First-principles data

We ran vdW-DF-cx on zircon-type thulium orthophosphate (remark: without LO-TO splitting) and found that its highest zone-center phonon frequency is 1044 cm⁻¹. Experiment gives it a highest zone-centre phonon of 1065 cm⁻¹ (single crystal, 295 K, polarised Raman scattering).
We ran optB88-vdW on chalcopyrite AgAlSe2 (I-42d) and found that its lattice constant a is 6.035 Å and its lattice constant c is 11.018 Å. Measurements on it find a = 5.968 Å.
When FeB-type hafnium monosilicide is calculated with MACE-MPA-0 (a learned potential that was trained on PBE), at its own relaxed structure and not DFT's, the volume is 17.0 Å³ per atom. Experimentally, it has a volume of 16.97 Å³/atom (diffraction).
We ran HSE06 on iron trigallide (P42/mnm) and found that its calculated band gap is 0.93 eV.
We ran LDA on D03 trimanganese silicide and found that its spin moment of Mn is 1.68 μB. Measurements on it find an ordered moment of 0.19 μB (DO3, for Mn, A,C site).
We ran OFR2 on high-temperature germanium(IV) sulfide and found that its volume is 27.2 Å³ per atom. Measurements on GeS2 (P21/c) find a volume of 25.78 Å³/atom (diffraction).
When ferrous bromide (P-3m1) is calculated with r²SCAN0, the formation energy is -1.20 eV per atom. In experiments on FeBr2 (P-3m1), the formation enthalpy is -60.02 kcal/mol (298 K).
When CsCl-type zirconium cobalt is calculated with MS2, the net magnetic moment is 0.52 μB per atom.
When β-potassium sulphate is calculated with AM05, the calculated band gap is 5.40 eV.
We ran r²SCAN+D4 on carobbiite (potassium fluoride) and found that its static dielectric constant is 5.4. In the lab, it shows a static permittivity of 5.5 (table mostly at 300 K).
We ran HSE06 on cubic cesium sodium iron chloride (remark: the highest of several) and found that its LO phonon at Γ is 292 cm⁻¹.
When phosphoric acid (P21/c) is calculated with LDA, the volume is 9.1 Å³ per atom. Experiment gives it a volume of 9.51 Å³/atom (295 K, diffraction).
When cerium orthovanadate (I41/amd) is calculated with PBEsol, the elastic constant C33 is 302 GPa, the elastic constant C44 is 39.4 GPa and the elastic constant C66 is 12.1 GPa.
We ran optB88-vdW on eta-carbide-type Ti4Ni2O and found that its lattice constant a is 11.292 Å. As measured, Ti4Ni2O (Fd-3m) has a = 11.3 Å (E9_3).
When tantalum nickel sulfide (Cmcm) is calculated with HSE06+D3, the volume is 18.5 Å³ per atom.
When orpiment (arsenic(III) sulfide) (P21/c) is calculated with PBE+D3, the longitudinal speed of sound is 3.46 km/s, the transverse speed of sound is 2.12 km/s and the Debye temperature is 233 K. Experimentally, As2S3 (amorphous) has a longitudinal speed of sound of 2.58 km/s (290 K), a transverse speed of sound of 1.49 km/s (290 K) and a Debye temperature of 450 K (calorimetric, glass, from Cp-T curves up to Tg, ±50 K, heat capacity curves).